Simulation summary

We ran RPBE+D3 on antifluorite Be$_{2}$Si (-0.5% (001) biaxial strain) and found that its volume is 12 Å³ per atom.
We ran r2SCAN on MoS$_{4}$Sn (space group Cmmm, #65) (under 2 GPa pressure) and found that its volume is 21 Å³ per atom.
We ran PBEsol on Mn$_{2}$NiZn (space group P4/mmm, #123) (uniaxially strained by +1% along [100]) and found that its volume is 12 Å³ per atom.
When ZrSnTe4 (space group P-4m2) is calculated with PBE, the volume is 33 Å³ per atom.
When NbS$_{2}$Te$_{2}$W (space group P$\bar{6}$m2, #187) is calculated with rev-vdW-DF2, the volume is 22 Å³ per atom.
We ran MACE-MPA-0 (machine-learned potential) on GeSi$_{5}$ (space group I$\bar{4}$m2, #119) (under 1 GPa pressure) and found that its volume is 21 Å³ per atom.
When molybdenum phosphide (MoP) (space group Pnma, #62) is calculated with PET-MAD-S 1.6 (machine-learned potential), the volume is 14 Å³ per atom. Experiment gives MoP (P-6m2) a volume of 14.35 Å³/atom (diffraction).
We ran PBE on AsPTa$_{2}$ (space group Imm2, #44) and found that its volume is 17 Å³ per atom.